Relaxed structures from a DFT study of interstitial W in MoO3 (Pnma)

They can include metastable forms and reference structures, such as a clean host or a free molecule. Learned potentials proposed many of the starting structures, and made any amorphous part.

A periodic cell (Mo64O192W, charge +4), relaxed in r2SCAN+rVV10:
257
Lattice="0 0 -15.6142 13.7642 0 -7.8071 0 -14.7136 -7.8071" pbc="T T T"
O 8.085 -13.809 -27.398
O 12.774 -13.811 -27.361
O 10.591 -11.971 -27.366
O 12.845 -10.118 -27.312
Mo 12.238 -11.971 -27.232
Mo 8.287 -13.796 -25.667
Mo 8.304 -10.115 -25.666
O 9.943 -13.777 -25.469
O 9.963 -10.146 -25.501
O 5.956 -13.799 -25.377
O 7.758 -11.959 -25.366
O 12.477 -11.971 -25.398
O 12.555 -8.26 -25.44
Mo 12.523 -4.671 -23.779
Mo 12.291 -8.348 -23.718
O 10.635 -8.346 -23.586
O 8.099 -13.8 -23.486
O 12.769 -13.806 -23.46
O 10.575 -11.981 -23.501
Mo 12.223 -11.989 -23.534
O 8.1 -10.127 -23.484
O 8.032 -6.416 -23.472
O 12.977 -2.747 -23.511
O 12.847 -10.134 -23.434
O 12.799 -6.449 -23.381
O 10.905 -4.07 -23.393
O 3.233 -13.65 -23.29
O 5.631 -11.963 -23.336
Mo 1.593 -13.755 -23.112
Mo 11.416 -2.144 -22.612
Mo 8.322 -13.811 -21.769
Mo 8.334 -10.13 -21.764
Mo 8.322 -6.463 -21.762
O 9.985 -6.396 -21.68
O 9.985 -13.818 -21.585
O 9.995 -10.108 -21.607
O 6.001 -13.799 -21.452
O 12.484 -11.965 -21.509
O 5.991 -10.126 -21.468
O 7.813 -8.277 -21.46
O 12.53 -8.303 -21.545
O 5.922 -6.443 -21.459
O 7.77 -4.579 -21.453
O 12.607 -4.474 -21.518
O 9.94 -2.648 -21.477
O 1.314 -13.75 -21.381
O 7.816 -11.968 -21.449
O 1.206 -10.174 -21.407
O 12.269 -1.155 -21.427
O 3.801 -11.959 -21.267
O 3.759 -8.329 -21.324
Mo 5.415 -8.302 -21.164
Mo 5.465 -11.961 -21.144
Mo 12.198 -11.86 -19.771
Mo 12.29 -8.225 -19.818
Mo 12.338 -4.575 -19.78
O 10.547 -11.861 -19.667
O 10.635 -8.194 -19.673
O 10.678 -4.572 -19.668
O 8.135 -10.122 -19.58
O 8.096 -6.414 -19.616
O 12.886 -6.426 -19.572
O 8.075 -2.758 -19.582
O 8.185 -13.812 -19.546
O 12.671 -13.834 -19.457
O 0.918 -11.998 -19.489
O 12.779 -10.113 -19.469
O 0.935 -8.296 -19.533
O 5.631 -4.588 -19.452
Mo 1.496 -13.802 -19.365
O 3.147 -13.803 -19.379
O 5.726 -11.961 -19.425
O 3.103 -10.127 -19.374
O 5.652 -8.301 -19.442
O 3.118 -6.465 -19.378
O 12.884 -2.772 -19.435
O 10.611 -0.929 -19.411
Mo 12.265 -0.918 -19.382
Mo 1.452 -10.117 -19.216
Mo 1.465 -6.455 -19.218
Mo 8.358 -10.106 -17.857
Mo 8.309 -6.427 -17.881
Mo 8.41 -13.805 -17.833
Mo 8.289 -2.765 -17.847
O 10.099 -13.842 -17.66
O 10.016 -10.083 -17.686
O 12.542 -8.223 -17.667
O 9.964 -6.391 -17.717
O 12.58 -4.645 -17.668
O 9.945 -2.796 -17.675
O 6.044 -13.798 -17.565
O 12.386 -12.18 -17.61
O 6.021 -10.128 -17.552
O 7.809 -8.269 -17.576
O 5.948 -6.446 -17.579
O 7.743 -4.599 -17.565
O 5.918 -2.757 -17.564
O 7.764 -0.924 -17.559
O 12.576 -0.912 -17.571
O 1.2 -13.824 -17.536
O 7.882 -11.976 -17.536
O 1.218 -10.156 -17.486
O 1.226 -6.458 -17.488
O 3.75 -4.62 -17.46
O 1.216 -2.72 -17.505
W 12.866 -13.981 -17.384
O 3.83 -11.963 -17.445
O 3.786 -8.319 -17.416
O 3.741 -0.883 -17.393
Mo 5.488 -11.958 -17.26
Mo 5.444 -8.286 -17.255
Mo 5.405 -4.607 -17.259
Mo 5.404 -0.92 -17.249
Mo 12.297 -8.2 -15.938
Mo 12.322 -4.581 -15.937
O 10.644 -8.199 -15.788
O 10.668 -4.598 -15.799
Mo 1.492 -13.806 -15.682
O 8.144 -13.82 -15.668
O 8.137 -10.097 -15.671
O 12.811 -10.088 -15.692
O 8.08 -6.44 -15.702
O 0.838 -4.609 -15.654
O 8.039 -2.765 -15.712
O 10.596 -0.927 -15.731
Mo 12.247 -0.919 -15.723
O 3.141 -13.789 -15.6
O 12.652 -13.785 -15.593
O 0.922 -12.003 -15.604
O 10.555 -11.828 -15.553
O 0.939 -8.287 -15.599
O 12.888 -6.427 -15.615
O 12.866 -2.775 -15.646
O 1.175 -0.839 -15.588
O 5.686 -11.969 -15.53
O 3.1 -10.136 -15.458
O 5.665 -8.278 -15.532
O 3.135 -6.42 -15.48
O 5.605 -4.613 -15.533
O 3.117 -2.872 -15.485
O 5.65 -0.91 -15.529
Mo 12.204 -11.805 -15.376
Mo 1.448 -10.126 -15.31
Mo 1.486 -6.461 -15.32
Mo 1.471 -2.698 -15.332
Mo 8.311 -6.436 -13.98
Mo 8.296 -2.782 -13.994
Mo 8.319 -13.779 -13.936
Mo 8.323 -10.086 -13.943
O 9.958 -2.826 -13.863
O 12.508 -8.309 -13.762
O 9.97 -6.443 -13.832
O 12.549 -4.637 -13.799
O 12.534 -0.939 -13.757
O 9.975 -13.876 -13.744
O 1.258 -13.773 -13.683
O 5.955 -13.787 -13.659
O 7.825 -11.955 -13.656
O 12.494 -11.889 -13.65
O 5.972 -10.116 -13.668
O 9.977 -10.041 -13.735
O 7.763 -4.606 -13.672
O 5.943 -2.762 -13.672
O 7.793 -0.934 -13.661
O 1.19 -10.192 -13.585
O 7.766 -8.264 -13.641
O 1.252 -6.429 -13.598
O 5.944 -6.438 -13.646
O 1.218 -2.739 -13.611
O 3.761 -11.959 -13.54
O 3.764 -8.299 -13.533
O 3.748 -4.61 -13.485
O 3.78 -0.887 -13.535
Mo 5.421 -11.934 -13.364
Mo 5.441 -0.925 -13.356
Mo 5.42 -8.273 -13.349
Mo 5.407 -4.602 -13.346
Mo 12.316 -4.693 -12.083
Mo 12.312 -8.316 -12.021
O 10.512 -1.097 -11.978
Mo 12.165 -1.087 -12.03
Mo 1.443 -13.811 -11.93
O 10.665 -4.691 -11.903
O 8.077 -10.113 -11.775
O 10.663 -8.26 -11.81
O 8.15 -6.425 -11.769
O 8.074 -2.776 -11.833
O 12.804 -2.828 -11.768
O 0.828 -12.019 -11.659
O 0.921 -8.313 -11.729
O 12.896 -6.471 -11.748
O 0.991 -4.599 -11.695
O 0.918 -0.887 -11.743
O 3.069 -13.799 -11.629
O 5.642 -11.95 -11.643
O 3.077 -10.162 -11.57
O 5.633 -8.286 -11.623
O 3.133 -6.489 -11.569
O 5.656 -4.585 -11.624
O 3.125 -2.724 -11.595
O 5.668 -0.925 -11.631
Mo 1.427 -10.135 -11.404
Mo 1.481 -6.462 -11.412
Mo 1.474 -2.771 -11.416
Mo 8.282 -2.779 -10.119
Mo 8.316 -6.431 -10.043
O 12.414 -0.948 -10.007
O 12.524 -4.681 -9.874
O 9.939 -2.842 -9.939
O 5.949 -6.437 -9.754
O 9.966 -6.349 -9.79
O 0.894 -13.893 -9.72
O 3.771 -11.965 -9.651
O 1.202 -10.153 -9.677
O 5.963 -10.115 -9.748
O 7.803 -8.268 -9.738
O 1.245 -6.474 -9.691
O 7.745 -4.591 -9.742
O 5.991 -2.751 -9.741
O 1.258 -2.691 -9.688
O 7.841 -0.932 -9.746
O 3.761 -8.305 -9.6
O 3.767 -4.586 -9.639
O 3.806 -0.895 -9.627
Mo 5.423 -4.602 -9.451
Mo 5.465 -0.908 -9.456
Mo 5.428 -11.956 -9.448
Mo 5.418 -8.282 -9.443
O 10.653 -1.061 -8
O 0.87 -11.999 -7.813
O 0.938 -8.299 -7.804
O 0.963 -4.603 -7.838
O 8.136 -2.767 -7.817
O 0.946 -0.889 -7.761
O 3.113 -10.168 -7.661
O 5.652 -8.281 -7.718
O 3.134 -6.454 -7.667
O 5.626 -4.586 -7.718
O 3.125 -2.768 -7.662
O 5.675 -0.915 -7.726
Mo 1.461 -10.124 -7.518
Mo 1.48 -6.452 -7.508
Mo 1.47 -2.788 -7.516
Mo 8.137 -2.765 -6.108
O 6.012 -2.757 -5.861
O 1.247 -6.436 -5.785
O 1.215 -2.758 -5.791
O 3.753 -0.902 -5.769
O 7.726 -0.928 -5.842
O 3.729 -4.583 -5.701
Mo 5.385 -4.631 -5.554
Mo 5.409 -0.886 -5.558
O 0.927 -4.598 -3.896
O 0.87 -0.907 -3.936
O 3.102 -2.725 -3.771
O 5.592 -0.92 -3.834
Mo 1.45 -2.764 -3.618

A periodic cell (Mo32O96W, charge +2, atomic moments summing to 1.9 μB), relaxed in r2SCAN+rVV10 with forces of up to 0.20 eV/Å left:
129
Lattice="0 7.3568 -7.8071 0 -7.3568 -7.8071 -13.7642 0 0" pbc="T T T"
Mo -5.378 0.87 -13.819
O -10.086 -0.934 -13.686
Mo -8.439 -0.933 -13.744
O -6 -0.928 -13.729
O -1.231 -0.932 -13.728
O -7.861 0.918 -13.675
O -3.728 0.87 -13.747
O -12.547 0.916 -13.596
Mo -1.443 -0.929 -12.009
Mo -1.445 2.75 -12.007
O -5.633 -2.75 -11.856
O -8.201 -0.93 -11.771
O -3.105 -0.938 -11.819
O -5.619 0.829 -11.759
O -3.109 2.76 -11.848
O -0.907 -2.765 -11.695
O -12.873 -0.93 -11.718
O -0.924 0.907 -11.695
O -12.862 2.747 -11.716
O -8.089 2.738 -11.664
O -10.669 -2.753 -11.604
O -10.671 0.892 -11.601
Mo -12.329 -2.77 -11.419
Mo -12.331 0.908 -11.419
Mo -5.314 -2.938 -10.132
O -3.666 -2.928 -9.993
Mo -8.403 -0.952 -10.018
Mo -5.316 0.996 -10.027
O -3.666 1.028 -9.92
Mo -5.355 4.605 -9.858
O -5.928 -4.653 -9.834
O -1.228 -4.611 -9.821
O -7.744 -2.74 -9.818
O -1.292 -0.936 -9.794
O -7.741 0.826 -9.758
O -1.241 2.749 -9.826
O -3.706 4.613 -9.828
O -12.546 -2.763 -9.695
O -10.023 -0.951 -9.712
O -12.554 0.901 -9.695
O -5.914 2.716 -9.75
O -12.557 4.582 -9.691
O -7.83 4.559 -9.729
O -9.984 -4.575 -9.647
O -5.756 -0.984 -9.648
O -9.982 2.682 -9.648
Mo -8.334 -4.614 -9.513
Mo -8.333 2.715 -9.504
Mo -1.45 -4.615 -8.099
Mo -1.526 -0.937 -8.081
Mo -1.457 2.75 -8.102
Mo -1.431 6.424 -8.105
O -5.554 -2.848 -7.971
O -5.616 -6.467 -7.856
O -3.11 -4.643 -7.916
O -3.217 -0.964 -7.911
O -3.117 2.782 -7.92
O -5.652 4.613 -7.917
O -3.091 6.427 -7.923
O -0.905 -6.452 -7.798
O -12.875 -4.597 -7.814
O -8.076 -4.549 -7.767
O -0.966 -2.761 -7.791
O -7.861 -1.009 -7.788
O -12.921 -0.933 -7.819
O -5.519 0.724 -7.826
O -0.981 0.895 -7.795
O -12.882 2.728 -7.816
O -8.096 2.669 -7.752
O -0.908 4.587 -7.801
O -12.841 6.423 -7.807
O -8.11 6.418 -7.784
O -10.672 -6.405 -7.694
O -10.687 -2.726 -7.689
W -6.084 -1.075 -7.689
O -10.689 0.858 -7.687
O -10.676 4.531 -7.699
Mo -12.331 -6.439 -7.513
Mo -12.344 -2.76 -7.511
Mo -12.347 0.891 -7.512
Mo -12.334 4.57 -7.514
Mo -5.396 4.643 -6.116
O -3.747 4.645 -6.006
O -1.22 -4.616 -5.921
O -3.705 -2.799 -5.931
O -1.267 -0.929 -5.924
O -5.948 2.785 -5.929
O -1.219 2.756 -5.922
O -7.862 4.569 -5.877
O -5.943 -4.687 -5.839
Mo -5.343 -2.889 -5.77
O -12.557 -2.763 -5.785
O -7.714 -2.703 -5.821
O -10.066 -0.945 -5.76
O -5.777 -0.85 -5.79
O -7.791 0.836 -5.822
O -12.559 0.899 -5.786
O -3.636 1.08 -5.846
O -12.549 4.576 -5.79
O -9.987 -4.549 -5.746
O -10.025 2.715 -5.737
Mo -8.337 -4.612 -5.606
Mo -5.276 1.089 -5.649
Mo -8.374 2.747 -5.62
Mo -8.43 -0.926 -5.531
Mo -1.453 -0.928 -4.193
Mo -1.427 2.753 -4.199
O -3.114 -0.923 -4.005
O -3.089 2.76 -4.019
O -5.604 -2.835 -3.912
O -0.924 -2.767 -3.9
O -12.867 -0.933 -3.908
O -0.918 0.908 -3.898
O -5.552 0.973 -3.901
O -12.855 2.744 -3.907
O -8.097 2.725 -3.876
O -10.668 -2.76 -3.768
O -8.208 -0.946 -3.793
O -10.667 0.883 -3.772
Mo -12.33 -2.772 -3.606
Mo -12.328 0.902 -3.605
O -5.943 -0.936 -2.02
O -1.22 -0.932 -2.022
O -3.696 0.859 -1.987
Mo -5.343 0.849 -1.909
O -12.553 0.908 -1.883
O -7.829 0.899 -1.923
O -10.063 -0.946 -1.8
Mo -8.414 -0.948 -1.787

A periodic cell (Mo64O192W, charge +2, atomic moments summing to 1.9 μB), relaxed in r2SCAN+rVV10 with forces of up to 0.14 eV/Å left:
257
Lattice="0 0 -15.6142 13.7642 0 -7.8071 0 -14.7136 -7.8071" pbc="T T T"
Mo 12.337 -11.946 -27.628
O 10.675 -11.92 -27.478
O 8.144 -13.847 -27.333
O 12.849 -13.798 -27.317
O 12.877 -10.115 -27.324
Mo 8.364 -10.047 -25.66
Mo 8.459 -13.679 -25.611
O 10.113 -13.664 -25.526
O 10.021 -10.05 -25.512
O 12.567 -8.274 -25.459
O 12.529 -11.952 -25.443
O 6.061 -13.869 -25.322
O 7.881 -11.952 -25.313
Mo 12.309 -11.941 -23.719
Mo 12.342 -8.269 -23.734
Mo 12.347 -4.603 -23.733
O 10.685 -8.249 -23.571
O 10.691 -4.606 -23.552
O 10.65 -11.908 -23.544
O 8.119 -10.07 -23.509
O 8.106 -6.432 -23.506
O 8.296 -13.985 -23.428
O 12.784 -13.808 -23.412
O 12.863 -10.111 -23.422
O 12.888 -6.437 -23.425
O 12.878 -2.763 -23.425
O 3.127 -13.835 -23.289
O 5.692 -12.008 -23.349
Mo 1.467 -13.803 -23.116
Mo 8.353 -10.027 -21.781
Mo 8.342 -6.412 -21.786
Mo 8.345 -2.759 -21.78
O 7.811 -11.91 -21.553
O 10.007 -10.049 -21.622
O 12.571 -8.28 -21.554
O 9.998 -6.445 -21.633
O 12.592 -4.601 -21.561
O 9.998 -2.761 -21.629
O 5.975 -13.845 -21.451
O 12.53 -11.945 -21.534
O 5.939 -10.116 -21.489
O 7.787 -8.255 -21.469
O 5.967 -6.437 -21.469
O 7.813 -4.59 -21.461
O 12.539 -0.926 -21.542
O 1.246 -13.808 -21.391
O 10.127 -13.608 -21.423
O 1.254 -10.12 -21.39
O 3.755 -11.966 -21.344
O 3.756 -8.248 -21.328
Mo 8.481 -13.595 -21.239
Mo 5.409 -11.942 -21.205
Mo 5.411 -8.263 -21.17
Mo 12.35 -11.938 -19.804
Mo 12.353 -8.28 -19.829
Mo 12.343 -4.617 -19.842
Mo 12.325 -0.926 -19.822
O 10.696 -8.291 -19.664
O 10.682 -4.668 -19.717
O 10.696 -11.891 -19.588
O 8.118 -10.157 -19.627
O 8.129 -6.495 -19.611
O 8.125 -2.743 -19.632
O 10.664 -0.924 -19.634
O 12.855 -13.794 -19.513
O 8.204 -13.686 -19.502
O 0.919 -11.962 -19.515
O 5.665 -11.985 -19.485
O 12.902 -10.111 -19.511
O 0.937 -8.277 -19.517
O 12.892 -6.445 -19.524
O 12.845 -2.768 -19.516
O 3.094 -13.831 -19.376
O 3.12 -10.127 -19.378
O 5.644 -8.285 -19.445
O 3.12 -6.424 -19.371
O 5.671 -4.604 -19.432
Mo 1.433 -13.799 -19.21
Mo 1.462 -10.117 -19.21
Mo 1.462 -6.437 -19.212
Mo 8.331 -10.162 -17.884
Mo 8.37 -6.551 -17.887
Mo 8.467 -2.948 -17.944
O 10.124 -2.943 -17.846
Mo 5.413 -0.943 -17.785
O 9.982 -10.129 -17.699
O 10.025 -6.532 -17.735
O 7.851 -4.675 -17.654
O 12.533 -4.613 -17.653
O 10.043 -13.789 -17.578
O 12.575 -11.957 -17.63
O 5.949 -10.139 -17.587
O 7.778 -8.332 -17.585
O 12.573 -8.285 -17.648
O 5.959 -6.456 -17.552
O 6.037 -2.741 -17.598
O 12.477 -0.925 -17.611
O 1.2 -13.804 -17.487
O 5.982 -13.811 -17.543
Mo 8.394 -13.805 -17.487
O 7.788 -11.961 -17.55
O 1.237 -10.127 -17.486
O 1.241 -6.437 -17.487
O 1.242 -2.754 -17.496
O 8.038 -0.977 -17.459
O 3.79 -0.934 -17.478
O 3.775 -11.993 -17.444
O 3.758 -8.292 -17.421
O 3.802 -4.585 -17.417
Mo 5.429 -11.973 -17.261
Mo 5.413 -8.303 -17.265
Mo 5.457 -4.617 -17.295
Mo 12.354 -11.957 -15.906
Mo 12.34 -8.293 -15.924
Mo 12.314 -4.621 -15.929
Mo 12.245 -0.928 -15.898
O 10.683 -8.316 -15.767
O 10.655 -4.644 -15.757
O 8.242 -2.894 -15.81
O 10.695 -11.955 -15.725
O 8.112 -10.145 -15.696
O 8.126 -6.493 -15.746
O 10.553 -0.956 -15.738
O 8.145 -13.803 -15.621
O 12.881 -13.8 -15.608
O 0.876 -11.968 -15.612
O 12.893 -10.122 -15.607
O 0.946 -8.285 -15.61
O 12.86 -6.448 -15.619
O 0.947 -4.599 -15.621
O 5.722 -4.549 -15.565
O 12.799 -2.755 -15.616
O 5.976 -1.022 -15.568
O 0.917 -0.925 -15.616
O 3.065 -13.8 -15.488
O 5.642 -11.969 -15.529
O 3.107 -10.168 -15.48
O 5.646 -8.319 -15.539
O 3.136 -6.439 -15.476
O 3.125 -2.734 -15.496
W 7.76 -1.085 -15.486
Mo 1.407 -13.803 -15.313
Mo 1.452 -10.13 -15.306
Mo 1.478 -6.443 -15.312
Mo 1.467 -2.763 -15.315
Mo 8.333 -10.135 -13.969
Mo 8.34 -6.496 -14.008
Mo 8.374 -13.808 -13.791
O 9.988 -10.11 -13.798
O 9.993 -6.485 -13.83
O 10.076 -2.743 -13.787
O 10.026 -13.802 -13.725
O 12.574 -11.961 -13.735
O 7.774 -8.303 -13.672
O 12.559 -8.281 -13.746
O 5.93 -6.456 -13.688
O 7.795 -4.691 -13.7
O 12.538 -4.602 -13.745
Mo 8.434 -2.872 -13.693
O 12.488 -0.921 -13.736
O 1.199 -13.806 -13.586
O 5.99 -13.795 -13.638
O 7.822 -11.97 -13.629
O 1.244 -10.132 -13.579
O 5.978 -10.142 -13.638
O 1.255 -6.435 -13.587
O 3.814 -4.547 -13.562
O 1.251 -2.755 -13.588
O 6.058 -2.703 -13.621
O 3.742 -0.943 -13.566
O 7.977 -0.823 -13.573
O 3.791 -11.985 -13.485
O 3.766 -8.325 -13.522
Mo 5.422 -8.304 -13.359
Mo 5.467 -4.613 -13.393
Mo 5.446 -11.978 -13.34
Mo 5.38 -0.913 -13.335
Mo 12.336 -8.276 -12.021
Mo 12.325 -4.605 -12.02
Mo 12.315 -0.917 -12.002
O 10.679 -8.277 -11.854
O 10.664 -4.602 -11.852
O 8.117 -10.125 -11.763
O 8.12 -6.465 -11.809
O 8.168 -2.843 -11.765
O 10.655 -0.908 -11.803
O 0.928 -11.963 -11.705
O 0.96 -8.28 -11.712
O 12.864 -6.437 -11.716
O 0.929 -4.597 -11.716
O 5.675 -4.6 -11.666
O 12.847 -2.758 -11.714
O 0.881 -0.925 -11.705
O 3.105 -13.839 -11.6
O 5.702 -12.003 -11.595
O 3.136 -10.142 -11.557
O 5.653 -8.292 -11.632
O 3.135 -6.424 -11.585
O 3.101 -2.732 -11.563
O 5.589 -0.914 -11.603
Mo 1.447 -13.804 -11.411
Mo 1.478 -10.12 -11.4
Mo 1.478 -6.439 -11.41
Mo 1.44 -2.762 -11.407
Mo 8.339 -6.418 -10.086
Mo 8.373 -2.766 -9.968
O 9.994 -6.422 -9.915
O 7.795 -8.262 -9.758
O 5.961 -6.444 -9.773
O 7.793 -4.609 -9.767
O 12.556 -4.6 -9.845
O 5.961 -2.763 -9.761
O 10.025 -2.767 -9.847
O 7.843 -0.936 -9.813
O 12.544 -0.922 -9.834
O 1.25 -13.808 -9.684
O 1.251 -10.121 -9.676
O 5.972 -10.141 -9.736
O 1.253 -6.432 -9.685
O 1.2 -2.757 -9.685
O 3.804 -12.01 -9.614
O 3.772 -8.276 -9.619
O 3.776 -4.593 -9.639
O 3.732 -0.92 -9.611
Mo 5.384 -0.929 -9.576
Mo 5.457 -11.977 -9.472
Mo 5.426 -8.279 -9.459
Mo 5.43 -4.605 -9.464
Mo 12.345 -0.925 -8.107
O 8.103 -2.775 -7.916
O 10.687 -0.922 -7.916
O 0.948 -11.963 -7.803
O 0.944 -8.276 -7.804
O 0.884 -4.595 -7.812
O 0.846 -0.922 -7.813
O 5.666 -0.928 -7.77
O 3.134 -10.121 -7.671
O 5.652 -8.272 -7.732
O 3.111 -6.407 -7.669
O 5.644 -4.606 -7.732
O 3.066 -2.758 -7.689
Mo 1.476 -10.117 -7.5
Mo 1.454 -6.434 -7.502
Mo 1.408 -2.759 -7.511
Mo 5.374 -0.927 -5.903
O 7.811 -0.943 -5.893
O 1.235 -6.429 -5.776
O 1.2 -2.754 -5.784
O 5.962 -2.778 -5.85
O 3.725 -0.922 -5.842
O 3.767 -4.585 -5.702
Mo 5.423 -4.596 -5.557
O 0.916 -4.596 -3.906
O 0.89 -0.923 -3.91
O 5.593 -0.915 -3.925
O 3.1 -2.735 -3.795
Mo 1.441 -2.76 -3.609

A periodic cell (Mo32O96W, charge +2, atomic moments summing to 1.9 μB), relaxed in r2SCAN+rVV10 with forces of up to 0.31 eV/Å left:
129
Lattice="0 7.3568 -7.8071 0 -7.3568 -7.8071 -13.7642 0 0" pbc="T T T"
Mo -5.227 0.923 -13.949
O -3.579 0.905 -13.9
Mo -8.304 -0.957 -13.788
O -5.896 -0.905 -13.764
O -1.211 -0.927 -13.732
O -12.504 0.919 -13.583
O -9.94 -0.913 -13.539
O -7.705 0.965 -13.419
Mo -1.428 -0.919 -12.007
Mo -1.423 2.747 -12.009
O -5.498 0.939 -11.891
O -3.083 2.727 -11.859
O -5.634 -2.695 -11.768
O -3.087 -0.901 -11.841
O -0.892 -2.754 -11.695
O -12.821 -0.919 -11.711
O -0.88 0.913 -11.701
O -12.825 2.75 -11.703
O -8.152 2.708 -11.697
O -10.654 -2.774 -11.603
O -8 -0.618 -11.54
O -10.619 0.934 -11.547
Mo -12.314 -2.765 -11.409
Mo -12.29 0.915 -11.403
W -7.247 1.107 -11.431
Mo -5.37 -2.768 -10.025
O -6.17 2.487 -9.963
Mo -5.47 4.561 -10.032
O -3.721 -2.751 -9.891
O -3.826 4.431 -9.888
Mo -8.36 -4.641 -9.764
O -5.899 -4.584 -9.78
O -1.197 -4.6 -9.821
O -1.219 -0.921 -9.816
O -3.597 0.927 -9.777
O -1.222 2.751 -9.817
O -10.007 -4.631 -9.683
O -12.522 -2.765 -9.684
O -7.803 -2.756 -9.727
O -5.907 -0.863 -9.723
O -12.532 0.91 -9.685
O -12.504 4.604 -9.681
O -7.802 4.604 -9.667
O -10.11 -1.11 -9.61
O -8.065 0.922 -9.632
O -10.122 2.922 -9.578
Mo -8.468 -1.049 -9.454
Mo -5.22 0.852 -9.419
Mo -8.483 2.887 -9.39
Mo -1.428 -4.599 -8.1
Mo -1.428 -0.922 -8.092
Mo -1.422 2.752 -8.091
Mo -1.43 6.423 -8.103
O -3.095 6.385 -7.968
O -5.618 -6.449 -7.898
O -3.09 -4.574 -7.938
O -5.628 -2.714 -7.871
O -3.091 -0.903 -7.909
O -3.081 2.733 -7.89
O -5.681 4.45 -7.882
O -0.915 -6.444 -7.797
O -8.092 -4.66 -7.788
O -12.841 -4.608 -7.808
O -0.894 -2.759 -7.796
O -12.843 -0.925 -7.803
O -0.882 0.915 -7.788
O -12.827 2.758 -7.809
O -0.889 4.589 -7.795
O -12.848 6.435 -7.798
O -10.65 -6.457 -7.692
O -10.66 -2.768 -7.668
O -8.186 -0.923 -7.705
O -10.649 0.914 -7.704
O -5.51 0.98 -7.695
O -8.123 6.508 -7.742
O -8.192 2.806 -7.649
O -10.649 4.639 -7.634
Mo -12.311 -6.444 -7.503
Mo -12.323 -2.766 -7.501
Mo -12.312 0.915 -7.504
Mo -12.315 4.601 -7.493
Mo -5.377 -2.743 -6.126
Mo -5.392 4.571 -6.129
Mo -8.389 -4.501 -6.027
O -3.729 -2.72 -5.967
O -3.742 4.568 -6.006
O -10.032 -4.551 -5.875
O -5.87 -4.615 -5.948
O -1.193 -4.603 -5.925
O -7.834 -2.752 -5.851
O -1.229 -0.929 -5.909
O -1.206 2.756 -5.911
O -12.543 -2.768 -5.78
O -5.96 -0.91 -5.84
O -12.516 0.918 -5.782
O -7.848 0.929 -5.76
O -5.96 2.755 -5.793
O -12.552 4.592 -5.775
O -7.813 4.636 -5.751
O -10.046 -0.894 -5.728
Mo -8.399 -0.883 -5.684
Mo -5.36 0.917 -5.665
O -3.712 0.902 -5.743
O -10.045 2.754 -5.696
Mo -8.397 2.749 -5.646
Mo -1.427 -0.936 -4.183
Mo -1.425 2.76 -4.188
O -5.71 -2.836 -3.972
O -3.083 -0.975 -3.968
O -3.085 2.784 -4.004
O -0.884 -2.774 -3.887
O -12.846 -0.925 -3.908
O -5.673 0.9 -3.866
O -0.909 0.912 -3.89
O -12.847 2.751 -3.9
O -10.65 -2.754 -3.804
O -8.138 -0.943 -3.828
O -10.66 0.911 -3.768
O -8.113 2.758 -3.814
Mo -12.31 -2.763 -3.6
Mo -12.323 0.913 -3.595
O -5.872 -0.978 -1.978
Mo -8.378 -0.889 -1.975
O -1.18 -0.933 -2.013
Mo -5.318 0.909 -2.003
O -3.672 0.919 -2.043
O -10.022 -0.904 -1.87
O -12.539 0.909 -1.872
O -7.778 0.901 -1.933
